First-principles data

WC gives SnGe2Si3N8 (C2) (+2% biaxial strain in the (001) plane, other dimensions held) (remark: doubtful) a hole eff. mass (directional harmonic avg.) of 1.408 m_e. r2SCAN meta-GGA predicts that Cs2RbAsBr6 (Fm-3m) (+0.5% biaxial strain in the (001) plane) has an electron band mass of 0.53 m_e. DFT (PBE) gives ordered Hf0.5Ti0.5B (P21/m) (+1% (001) biaxial strain) a d_max from B to its first coordination shell of 1.869 Å and a strain along the (001) plane normal of -0.507 %. DFT (PBE) gives K3NbO8 (I-42m) (with the lattice vectors of Rb3NbO8) a theoretical minimum direct energy gap of 2.862 eV. DFT (PBE) predicts that Na (P63/mmc) has an electronic density of states near the Fermi level (within about 0.2 eV) of 0.462 states/eV per atom. DFT-LDA gives Ga3As2Bi (I-4m2) (remark: doubtful) a Voigt–Reuss–Hill shear modulus of 32.56 GPa, a Young's modulus (Voigt–Reuss–Hill average) of 82.76 GPa, an elastic stiffness coefficient c11 of 108.7 GPa, an elastic stiffness coefficient c12 of 28.40 GPa, an elastic stiffness coefficient c13 of 43.70 GPa and an elastic stiffness coefficient c33 of 93.15 GPa. r2SCAN meta-GGA predicts that Al3As2Sb (P3m1) has a hole eff. mass (directional harmonic avg.) of 0.257 m_e. DFT (PBE) gives InGa3As2Sb2 (P3m1) (+2.4% biaxial strain in the (0001) plane) an a-axis length of 4.394 Å, a lattice constant c of 14.11 Å, a mass per unit volume of 5.049 g cm⁻³, a mean nearest-neighbor separation of 2.626 Å, a distance from gallium to the closest atom in its first coordination shell of 2.518 Å and a d_max from Ga to its first coordination shell of 2.709 Å. PBE+U gives a nanosheet of CrOBr a hole eff. mass (directional harmonic avg.) of 0.836 m_e and a largest local magnetic moment (spin contribution) of 3.010 Bohr magnetons. DFT (PBEsol) predicts that In2Ga3AlP6 (Cm) (-3% uniaxial strain along [010]) has an a-axis length of 14.75 Å, a lattice constant b of 3.816 Å, a lattice constant c of 9.495 Å, a mass per unit volume of 4.202 g cm⁻³, a mean nearest-neighbor separation of 2.376 Å and a distance from indium to the closest atom in its first coordination shell of 2.495 Å. SevenNet-l3i5 (machine-learned potential) predicts that RbBrF6 (R-3) (on the lattice of CsBrF6) (remark: without LO-TO splitting) has a highest-frequency Γ mode without LO–TO splitting of 530 cm^-1. Experiment gives unstrained RbBrF6 (R-3) a highest zone-centre phonon of 564 cm⁻¹ (powder, Raman spectroscopy at room temperature). rVV10 predicts that CsCl-type RuGa (with the lattice vectors of RuAl) has an electronic density of states near the Fermi level (within about 0.2 eV) of 0.954 states/eV per atom and a ⟨vF⟩ of 4.555 10⁵ m/s. AM05 predicts that AgCrS2 (C2/m) (+2.4% biaxial strain in the (001) plane, other dimensions held) has a largest local magnetic moment (spin contribution) of 2.587 Bohr magnetons. In experiments on AgCrS2 (R3m), the ordered moment is 2.66 μB (for Cr, at 1.5 K, by neutron diffraction, on a powder). DFT (PBE) predicts that Fe7Ni (Im-3m) (under uniaxial strain of +3% in the [110] direction) has a theoretical energy band gap of 0.00 eV. DFT (PBE) gives MnCoPd3Ni3 (P4mm) an a-axis length of 3.755 Å, a lattice constant c of 7.382 Å, a mass per unit volume of 9.718 g cm⁻³, a mean nearest-neighbor separation of 2.569 Å, a distance from nickel to the closest atom in its first coordination shell of 2.528 Å and a d_max from Ni to its first coordination shell of 2.683 Å. revTPSS gives Pb2HfNbO6 (P4/mmm) (P4/mmm order with 33% unlike pairs) (remark: doubtful: it includes the strain energy of another functional's geometry) a relative energy E_rel (reference: Fm-3m ordering) of -11.38 meV atom⁻¹. r2SCAN meta-GGA gives In4SnSiO10 (Amm2) a mean atomic volume of 13.2 A^3/atom. PBE0@PBE gives SnO2 (C2) (-2% (001) biaxial strain) a theoretical energy band gap of 4.74 eV. When unstrained SnO2 (phase not stated) is measured, the band gap is 3.5 eV (before swift heavy ion irradiation). DFT (PBEsol) gives ZrN (P63/mmc) (-0.5% uniaxial strain along [0001]) (remark: doubtful) a ⟨vF⟩ of 4.777 10⁵ m/s. HSE06+D3(BJ) predicts that Sc4YAlN6 (C2/m) has a theoretical energy band gap of 1.24 eV. RPBE predicts that a nanosheet of Bi3SbSe2Te4 (in-plane strain: -0.75%, biaxial) has a theoretical minimum direct energy gap of 1.230 eV. PET-MAD-S 1.6 (machine-learned potential) gives Sr4RhSbO8 (C2/m) (under uniaxial strain of +1.5% in the [010] direction) a ΔE vs. the undeformed cell of 2.284 meV atom⁻¹ and a uniaxial tensile stress (negative in compression) of 3.324 GPa. DFT (PBEsol) gives CrTi3ZrN5 (I4mm) (-1.6% biaxial strain in the (001) plane) a mean atomic volume of 9.5 A^3/atom. DFT (PBEsol) predicts that MnFe2Ni9 (Cmmm) (-1.5% biaxial strain in the (001) plane) has a mean atomic volume of 10.5 A^3/atom.